Computed values

According to Stillinger-Weber (force field), wurtzite ZnS (space group P63mc) (started as wurtzite) has a bulk modulus B of 80 GPa. In the lab, ZnS (P63mc) shows a bulk modulus of 76 GPa (single crystal). At the GGA-PBE level, PbSrSn2O6 (space group I-42m) shows a V/N of 14 A^3/atom. According to HSEsol, Li2VSe2 (space group P-4m2) has a theoretical bandgap of 0.0 eV. At the GGA-PBEsol level, FeNiTe2 (space group P-3m1) ((11-20) in-plane biaxial strain of -1.2%) shows an a-axis lattice constant of 3.870 Å, a lattice parameter c of 5.155 Å, a mass density of 9.080 g/cm³, an average nearest-neighbor distance of 2.554 Å, a distance from tellurium to the closest atom in its first coordination shell of 2.547 Å and a longest Te bond length in the first coordination shell of 2.629 Å. According to r²SCAN, ordered In0.75Ga0.25P (space group Amm2) (shear strain of +3.38% between the [100] and [010] directions) has a total energy per atom referenced to zero strain of 2.213 meV/atom and a shearing stress of 0.866 GPa. At the GGA-PBE level, La2MnCoGa2 (space group P4/nmm) shows an a-axis lattice constant of 4.266 Å and a lattice parameter c of 14.56 Å. According to GGA-PBEsol, brannerite-type CdV2O6 ((010) in-plane biaxial strain of +1%) has a theoretical bandgap of 2.2 eV. At the GGA-PBEsol level, Ti3Co3GeSi2 (space group P-62m) shows a D(E) averaged from about 0.2 eV below to about 0.2 eV above E_F of 0.745 states/eV per atom, a VRH shear modulus G of 101.3 GPa, a Young's modulus (Voigt–Reuss–Hill average) of 259.1 GPa, a single-crystal elastic constant C11 of 315.6 GPa, a single-crystal elastic constant C12 of 120.3 GPa and a single-crystal elastic constant C13 of 147.1 GPa. At the GGA-PBEsol level, InGa5P3As3 (space group Pm) (-3% uniaxial strain along [100]) shows an electron band mass of 0.06 m_e. At the GGA-PBEsol level, Ba2TiSnO6 (space group P4/mmm) (+1% biaxial strain in the (001) plane, other dimensions held) shows a total energy per atom referenced to zero strain of 2.838 meV/atom and a half-trace of the in-plane stress tensor (compression negative) of 3.658 GPa. At the PBE+U level, Ba2Sc2NiO6 (space group I4mm) shows a maximum atom-resolved spin moment of 1.790 μ_B. According to WC, AlWMo (space group Imm2) has a D(E) averaged from about 0.2 eV below to about 0.2 eV above E_F of 0.647 states/eV per atom and an average Fermi velocity of 4.825 10⁵ m/s.